## WNbCu3Al3 (space group P4mm)
DFT-HSE06 results
computed band-gap energy: 0.00 eV

## TiTa2Si2C5 (space group P3m1, #156)
HSEsol results
computed band-gap energy: 0.00 eV

## ZrSnPtS6 (space group P3m1, #156), +1.5% shear, axes [11-20] and [1-100]
HSE06+D3(BJ) results
computed band-gap energy: 1.01 eV

## NaSr2CsCl6 (space group R3, #146)
LMBJ results
computed band-gap energy: 7.96 eV

## LiGeNO (space group Pmmn, #59)
DFT-HSE06 results
computed band-gap energy: 3.49 eV

## Sr3Be3Sb2AsH3 (space group R3)
GW (G₀W₀@r2SCAN) results
computed band-gap energy: 2.31 eV

## Ga2TeS (space group P63mc, #186), pressure: 1 GPa
HSE06+D3 results
computed band-gap energy: 1.40 eV

## KRbRuS2Cl4 (space group I-4m2, #119)
DFT-HSE06 results
computed band-gap energy: 1.29 eV

## Rb2Sc2F4Br3Cl (space group I4mm, #107), -1.5% (001) biaxial strain
DFT-HSE06 results
computed band-gap energy: 5.17 eV

## Y3LuCo4 (space group Cm, #8), pressure: 7.5 GPa
optB88-vdW results
computed band-gap energy: 0.00 eV

## zinc-blende HgS, +1.2% shear, axes [110] and [001]
DFT-r2SCAN results
computed band-gap energy: 0.00 eV
measured: HgS (F-43m): optical gap 0.54 eV (film, absorption edge from transmission and reflection)

## CsRbK2BeAs2 (space group R3m)
DFT-HSE06 results
computed band-gap energy: 1.31 eV

## PdNi2Al (space group P4/mmm), at 7.5 GPa
DFT-HSE06 results
computed band-gap energy: 0.00 eV

## HgZnTe2 (space group P-4m2, #115), -1.5% (001) biaxial strain
GW (G₀W₀@r2SCAN) results
computed band-gap energy: 0.80 eV

## In5AlN3P3 (space group P3m1)
DFT-PBEsol results
computed band-gap energy: 0.00 eV

## Ag2Zn (space group I4/mmm, #139), -1.2% (100) biaxial strain
HSE12s results
computed band-gap energy: 0.00 eV